Mn3FeSn2F12 (C2) by HSE06 => theoretical energy gap 3.41 eV
MoRuCo (P63/mmc) by LAK => theoretical energy gap 0.00 eV
Hf2CAs (P6_3/mmc), +2% biaxial strain parallel to (0001) by HSE06 => theoretical energy gap 0.00 eV
LaClAt2 (R3m) by N12-SX => theoretical energy gap 2.84 eV
Ba2Mg4Cu2ZnCd (P4mm) by HSE06 => theoretical energy gap 0.00 eV
Cs3Au2I (P4/mmm) by HSE06 => theoretical energy gap 2.00 eV
Pt2Pb5 (R-3m) by optB88-vdW => theoretical energy gap 0.00 eV
ordered Sn0.1Ge0.1Si0.8 (Imm2), +2% uniaxial strain parallel to [001] by HSE06 => theoretical energy gap 0.79 eV
Si4CSn2Ge (P1), Cm ordered phase, 67% dissimilar pairs by optPBE-vdW => theoretical energy gap 0.00 eV
ordered Sn0.5Si0.5O2 (P312), (0001) biaxial strain, ε∥ = +3%, ε⊥ = 0 by mBJ => theoretical energy gap 4.47 eV
Zr10MnW (P-1) by HSE12s => theoretical energy gap 0.00 eV
Ta2Cr2AlC3 (P63/mmc), +1% biaxial strain in the (0001) plane, other dimensions held by PBEsol => theoretical energy gap 0.00 eV
LaNiGa3 (I4mm), +1.5% uniaxial strain along [001] by PBEsol => theoretical energy gap 0.00 eV
In5GaAs3Sb3 (P3m1) by PBEsol => theoretical energy gap 0.00 eV
GdBi2O4Cl (P4/mmm), -1% biaxial strain in the (001) plane by HSE06 => theoretical energy gap 2.48 eV [lab value: unstrained GdBi2O4Cl (P4/mmm): band gap = 2.34 eV (powder, diffuse reflectance)]
ZnCu2Al3 (P4/mmm) by OFR2 => theoretical energy gap 0.00 eV